DFT results

Task: estimate the HISS result for Mn2AlB2 MAB phase (#65) (uniaxial [001] strain of -1%).
Answer: computed band gap 0.00 eV
In experiments on unstrained Mn2AlB2 (Cmmm), the band gap is 0 eV (metallic, no gap).

Q: What does GGA-PBEsol give for CsNbN2 (#227)?
A: The median energy of the optical transitions is 3.812 eV.

Task: estimate the GGA-PBEsol result for CaZrSO6 (#149) (remark: without LO-TO splitting).
Answer: highest zone-center phonon frequency 736 cm⁻¹

Task: estimate the LDA result for Co3BiO8 (R-3m) (at 20 GPa).
Answer: net magnetic moment 0.17 μB per atom